DFT results

PBEsol gives rock-salt LaO (ε_biax = +3% in the (001) plane) a resistivity from phonons at 300 K (in the basal plane) of 19.15 μΩ cm, a resistivity from phonons at 300 K (along c) of 17.47 μΩ cm, an electron-phonon coupling constant λ of 0.635 and an electrons' mean free path at 300 K of 5.113 nm. In experiments on unstrained LaO (Fm-3m), the electron–phonon coupling constant is 0.68 (polycrystal, by McMillan's formula, McMillan equation). In experiments on unstrained LaO (NaCl type, Fm-3m), the resistivity is 270 μΩ cm (300 K).